Simulation summary

| Compound | Space group | Theory | Remark | Result | expt. |
|---|---|---|---|---|---|
| SrAu<sub>2</sub>O<sub>4</sub> | I4<sub>1</sub>/a, tetragonal | HSE06 | - | calculated lowest direct bandgap 3.27 eV | - |
| Y<sub>6</sub>WO<sub>12</sub> | R-3, rhombohedral | HSE06 | - | calculated lowest direct bandgap 4.63 eV | - |
| La<sub>2</sub>S<sub>3</sub> | Pnma, orthorhombic | HSE06+D3 | - | calculated lowest direct bandgap 1.61 eV; mass per unit volume 5.20 g/cc; decomposition energy (negative if stable) -100 meV/atom | density = 4.93 g/cm³ (type A); La2S3 (γ, Th3P4-defect structure, I-43d): optical gap = 2.9 eV |
| In<sub>2</sub>SeS<sub>2</sub> | I4<sub>1</sub>md, tetragonal | HSE06 | - | calculated lowest direct bandgap 2.70 eV | - |
| ordered Sr<sub>1.5</sub>Ca<sub>0.5</sub>NCl | Cm, monoclinic | HSE06 | - | calculated lowest direct bandgap 2.98 eV | - |
| ordered Ga<sub>0.2</sub>Al<sub>0.8</sub>Sb | Imm2, orthorhombic | HSE06 | - | calculated lowest direct bandgap 1.79 eV | Ga0.2Al0.8Sb (alloy, F-43m): band gap = 1.49 eV (300 K, cast ingot, p-type 8.6e17 to 2.8e18 cm-3, optical) |
| Cu<sub>2</sub>CoSiO<sub>5</sub> | C2/m, monoclinic | r²SCANh | - | calculated lowest direct bandgap 2.46 eV; mass per unit volume 4.79 g/cc; decomposition energy (negative if stable) 33 meV/atom | - |
| Mg<sub>2</sub>ZnTe<sub>3</sub> | Cc, monoclinic | HSE06 | - | calculated lowest direct bandgap 2.85 eV; mass per unit volume 4.28 g/cc; decomposition energy (negative if stable) 11 meV/atom | - |
| Bi<sub>4</sub>O<sub>7</sub> | P-1, triclinic | HSEsol | - | calculated lowest direct bandgap 2.50 eV; bandgap calculated with spin–orbit coupling (SOC) 2.33 eV; mass per unit volume 9.45 g/cc; decomposition energy (negative if stable) -13 meV/atom | band gap = 1.82 eV (powder, UV-vis diffuse reflectance) |
| TmCuO<sub>2</sub> | R-3m, rhombohedral | HSE06 | 4f levels left out | calculated lowest direct bandgap 4.07 eV | - |
| Y<sub>2</sub>GeO<sub>5</sub> | C2/c, monoclinic | HSE06 | - | calculated lowest direct bandgap 5.89 eV | - |
| Mg2HgTe3 | Cmc21 | HSE06 | - | calculated lowest direct bandgap 2.13 eV; bandgap calculated with spin–orbit coupling (SOC) 1.84 eV | - |